## CrHf2N [R-3m]
PBEsol results
remark: without LO-TO splitting
highest-frequency Γ mode without LO–TO splitting: 516 cm-1

## AsIn3P2 [Pmn21]
GFN1-xTB (tight binding) results
remark: without LO-TO splitting
highest-frequency Γ mode without LO–TO splitting: 348 cm-1

## Rh2CoAl4 [R-3m]
PBEsol results
remark: without LO-TO splitting
highest-frequency Γ mode without LO–TO splitting: 355 cm-1

## CuO3Se [P-1]
rVV10 results
remark: not the ground state; without LO-TO splitting
highest-frequency Γ mode without LO–TO splitting: 719 cm-1

## RuO2 [P42/mnm]
PBEsol results
remark: without LO-TO splitting
highest-frequency Γ mode without LO–TO splitting: 716 cm-1
expt.: highest zone-centre phonon = 715 cm⁻¹ (rutile, B2g, highest of Raman-active modes only, Raman scattering)

## ordered NiSn1.25Ge0.75 [P-43m], +1.6% [001] uniaxial strain
PET-OMat-S (machine-learned potential) results
remark: without LO-TO splitting
highest-frequency Γ mode without LO–TO splitting: 202 cm-1

## S4SiSr2 [Ama2]
PET-OMAD-S (machine-learned potential) results
remark: without LO-TO splitting
highest-frequency Γ mode without LO–TO splitting: 517 cm-1

## Cl4GaSeTa [C2], -3% [100] uniaxial strain
r²SCAN+rVV10 results
remark: without LO-TO splitting
highest-frequency Γ mode without LO–TO splitting: 364 cm-1

## AsGa4N3 [P3m1], +3% [1-100] uniaxial strain
r2SCAN results
remark: without LO-TO splitting
highest-frequency Γ mode without LO–TO splitting: 646 cm-1

## TiMoS2Te2 [P3m1], +3% shear strain between [11-20] and [0001]
r²SCAN+D3(BJ) results
remark: without LO-TO splitting
highest-frequency Γ mode without LO–TO splitting: 402 cm-1

## ordered Ta0.75Nb0.25Rh [I4/mmm]
LDA results
remark: without LO-TO splitting
highest-frequency Γ mode without LO–TO splitting: 245 cm-1

## In3Al2PAs4 [R3m]
GFN1-xTB (tight binding) results
remark: without LO-TO splitting
highest-frequency Γ mode without LO–TO splitting: 347 cm-1

## cubic BaO3Ru
PBEsol results
remark: doubtful; without LO-TO splitting
highest-frequency Γ mode without LO–TO splitting: 528 cm-1
expt.: BaO3Ru (9-layer polytype, R-3m): highest zone-centre phonon = 625 cm⁻¹ (single crystal, 300 K, Raman scattering)

## Lu2MgO6Sn [R-3]
LDA results
remark: without LO-TO splitting
highest-frequency Γ mode without LO–TO splitting: 664 cm-1

## Hg2SnSiP4 [I-4]
PBEsol results
remark: without LO-TO splitting
highest-frequency Γ mode without LO–TO splitting: 447 cm-1

## BaSnSr [P4/nmm]
PBEsol results
remark: without LO-TO splitting
highest-frequency Γ mode without LO–TO splitting: 136 cm-1

## Ag3BiO6Tl2 [C2/m]
r2SCAN results
remark: without LO-TO splitting
highest-frequency Γ mode without LO–TO splitting: 538 cm-1

## GaB2NAs2 [P3m1], at 6 GPa
PBEsol results
remark: without LO-TO splitting
highest-frequency Γ mode without LO–TO splitting: 937 cm-1

## F [C2/m], at 3 GPa
HSE06+D3 results
remark: without LO-TO splitting
highest-frequency Γ mode without LO–TO splitting: 1106 cm-1

## Al3AsP2 [I-4m2]
GFN1-xTB (tight binding) results
remark: without LO-TO splitting
highest-frequency Γ mode without LO–TO splitting: 406 cm-1

## GaMg3 [Pm-3m]
PET-OMat-S (machine-learned potential) results
remark: without LO-TO splitting
highest-frequency Γ mode without LO–TO splitting: 259 cm-1

## Hf3TaBi2P2 [P3m1]
PBEsol results
remark: without LO-TO splitting
highest-frequency Γ mode without LO–TO splitting: 406 cm-1

## B4VW2 [Immm]
PET-OMAD-S (machine-learned potential) results
remark: without LO-TO splitting
highest-frequency Γ mode without LO–TO splitting: 911 cm-1

## CN2Ta2Ti [P3m1]
PET-OMat-S (machine-learned potential) results
remark: without LO-TO splitting
highest-frequency Γ mode without LO–TO splitting: 632 cm-1

## ordered Si0.5Ge0.5O2 [P1], 4 GPa
MACE-MPA-0 (machine-learned potential) results
remark: without LO-TO splitting
highest-frequency Γ mode without LO–TO splitting: 1082 cm-1

## AuLa2 [R-3m]
PBEsol results
remark: without LO-TO splitting
highest-frequency Γ mode without LO–TO splitting: 109 cm-1

## GaPOS3 [P1]
PBEsol results
remark: without LO-TO splitting
highest-frequency Γ mode without LO–TO splitting: 947 cm-1

## Cs3S2Se2Ta [Fmm2], (001) biaxial strain, ε = -1%
r2SCAN results
remark: without LO-TO splitting
highest-frequency Γ mode without LO–TO splitting: 432 cm-1

## Mo2SSeTe2 [R3m], +2.4% biaxial strain in the (0001) plane
r²SCAN+rVV10 results
remark: without LO-TO splitting
highest-frequency Γ mode without LO–TO splitting: 399 cm-1

## BeLi2SiTe4 [I-4], 2 GPa
PBEsol results
remark: without LO-TO splitting
highest-frequency Γ mode without LO–TO splitting: 484 cm-1

## SnTe3 [P4/mmm]
WC results
remark: without LO-TO splitting
highest-frequency Γ mode without LO–TO splitting: 146 cm-1

## C3Ga2Hf5 [R-3m]
PET-OMAD-S (machine-learned potential) results
remark: without LO-TO splitting
highest-frequency Γ mode without LO–TO splitting: 628 cm-1